| Formula | Symmetry | Functional | Remark | Result | experiment |
|---|---|---|---|---|---|
| ZrFeSn2 | No. 63 | r²SCAN | - | largest atomic moment 2.36 μB; magnetisation 0.00 T; size of the spin polarisation at Fermi level 0.00 %; lead of parallel spins over the best other order -133 meV per magnetic atom | - |
| NiAs-type TiSe | - | r²SCAN | - | largest atomic moment 1.02 μB; magnetisation 0.00 T; size of the spin polarisation at Fermi level 0.00 %; lead of parallel spins over the best other order -56.8 meV per magnetic atom | - |
| Fe8Ni | No. 194 | r²SCAN | - | largest atomic moment 2.96 μB; magnetisation 2.44 T; size of the spin polarisation at Fermi level 52 %; lead of parallel spins over the best other order 109 meV per magnetic atom | - |
| WMn2B2 | Amm2 | r²SCAN | - | largest atomic moment 2.61 μB; magnetisation 0.00 T; size of the spin polarisation at Fermi level 0.00 %; lead of parallel spins over the best other order -30 meV per magnetic atom | - |
| Fe2TiO5 | C2/m | r2SCAN+U | - | largest atomic moment 3.92 μB; magnetisation 0.00 T; lead of parallel spins over the best other order -218 meV per magnetic atom | - |
| Fe3IrO6 | No. 148 | r²SCAN | - | largest atomic moment 3.74 μB; magnetisation 0.00 T; lead of parallel spins over the best other order -159 meV per magnetic atom | - |
| GaVO3 | R-3 | r2SCAN+U | - | largest atomic moment 1.50 μB; magnetisation 0.00 T; lead of parallel spins over the best other order -18 meV per magnetic atom | - |
| Ru2VO4F2 | No. 31 | r2SCAN+U | - | largest atomic moment 1.39 μB; magnetisation 0.26 T; size of the spin polarisation at Fermi level 31 %; lead of parallel spins over the best other order 14 meV per magnetic atom | - |
| AlCr2Te4 | P-3m1 | r²SCAN | - | largest atomic moment 3.93 μB; magnetisation 0.42 T; size of the spin polarisation at Fermi level 100 %; lead of parallel spins over the best other order 55 meV per magnetic atom | - |
| Ti2AsF | P4/mmm | r2SCAN+rVV10 | - | largest atomic moment 0.84 μB; magnetisation 0.00 T; size of the spin polarisation at Fermi level 0.00 %; lead of parallel spins over the best other order -58 meV per magnetic atom | - |
| FeGaAlRhO6 | No. 8 | r2SCAN+U | - | largest atomic moment 3.99 μB; magnetisation 0.00 T; lead of parallel spins over the best other order -12 meV per magnetic atom | - |
| ZnNiSb2O5 | No. 14 | r2SCAN+U+rVV10 | the magnetic order is undecided | largest atomic moment 1.69 μB; magnetisation 0.09 T; lead of parallel spins over the best other order -6 meV per magnetic atom | - |
| NaVTcO5 | No. 15 | r²SCAN | - | largest atomic moment 1.32 μB; magnetisation 0.00 T; lead of parallel spins over the best other order -230.5 meV per magnetic atom | - |
| NdRu2O5 | No. 62 | r²SCAN | 4f moments left out; the magnetic order is undecided | largest atomic moment 0.82 μB; lead of parallel spins over the best other order -4 meV per magnetic atom | - |
| TiTaO4 | No. 14 | r2SCAN+U | the magnetic order is undecided | largest atomic moment 0.67 μB; magnetisation 0.15 T; lead of parallel spins over the best other order 0.0 meV per magnetic atom | - |
| Cd8Os3Nb5O28 | No. 166 | r²SCAN | - | largest atomic moment 1.16 μB; magnetisation 0.00 T; lead of parallel spins over the best other order -129.5 meV per magnetic atom | - |
| FeGa3O6 | No. 187 | r2SCAN+rVV10 | - | largest atomic moment 3.50 μB; lead of parallel spins over the best other order -453 meV per magnetic atom | - |
| CaFeScO4 | P21/c | r2SCAN+U | - | largest atomic moment 3.98 μB; lead of parallel spins over the best other order -52 meV per magnetic atom | - |
| Sn2IrO6 | No. 60 | r2SCAN+rVV10 | - | largest atomic moment 0.41 μB; magnetisation 0.00 T; lead of parallel spins over the best other order -16 meV per magnetic atom | - |
| Zr2Mn3Bi | No. 194 | r²SCAN | - | largest atomic moment 3.55 μB; magnetisation 0.00 T; size of the spin polarisation at Fermi level 0.00 %; lead of parallel spins over the best other order -31 meV per magnetic atom | - |
| AgCuSF6 | No. 1 | r2SCAN+rVV10 | - | largest atomic moment 0.73 μB; magnetisation 0.00 T; lead of parallel spins over the best other order -54 meV per magnetic atom | - |
| KFe4Sb12 | No. 204 | r²SCAN | - | largest atomic moment 1.67 μB; magnetisation 0.00 T; size of the spin polarisation at Fermi level 0.00 %; lead of parallel spins over the best other order -53 meV per magnetic atom | - |
| FeMoF6 | No. 31 | r2SCAN+U | - | largest atomic moment 4.09 μB; magnetisation 0.00 T; lead of parallel spins over the best other order -66 meV per magnetic atom | - |
| Cr5CoGa2 | P4/mmm | r²SCAN | - | largest atomic moment 2.82 μB; magnetisation 0.32 T; size of the spin polarisation at Fermi level 73 % | - |
| Mo2CoAs3 | No. 194 | r2SCAN+rVV10 | - | largest atomic moment 0.23 μB; magnetisation 0.00 T; size of the spin polarisation at Fermi level 0.00 % | - |
| BaV3Au | No. 12 | r²SCAN | the magnetic order is undecided | largest atomic moment 1.77 μB; magnetisation 0.00 T; size of the spin polarisation at Fermi level 0.00 % | - |
| Sc3Se5 | No. 63 | r2SCAN+rVV10 | - | largest atomic moment 0.29 μB; magnetisation 0.00 T; lead of parallel spins over the best other order -2 meV per magnetic atom | - |
| Nb6NiCu | Pm-3 | r²SCAN | the magnetic order is undecided | largest atomic moment 0.18 μB; magnetisation 0.06 T; size of the spin polarisation at Fermi level 26 % | - |
| Mn3Co | No. 136 | r²SCAN | - | largest atomic moment 3.51 μB; magnetisation 0.00 T; size of the spin polarisation at Fermi level 0.00 %; lead of parallel spins over the best other order -197 meV per magnetic atom | - |
| Y2MgRuO6 | No. 14 | r²SCAN | - | largest atomic moment 1.13 μB; magnetisation 0.00 T; lead of parallel spins over the best other order -3.7 meV per magnetic atom | - |
| D022-Mn3Ge | I4/mmm | r²SCAN | - | largest atomic moment 3.72 μB; magnetisation 0.60 T; size of the spin polarisation at Fermi level 65 %; lead of parallel spins over the best other order -139.8 meV per magnetic atom | ordered moment 3.3 μB (D0_22, for Mn, 298 K, composition Mn3.4Ge, site I, alternative solution), saturation magnetisation 0.09 T (D0_22, 298 K) |
| NiTiO3 | R3c | r2SCAN+U | - | largest atomic moment 1.67 μB; magnetisation 0.00 T; lead of parallel spins over the best other order -7.1 meV per magnetic atom | NiTiO3 (R-3): ordered moment 2.25 μB (powder, for Ni, neutron diffraction), saturation moment per atom 0.446 μB (in a saturating field, 1.5 K, pulsed-field magnetisation) |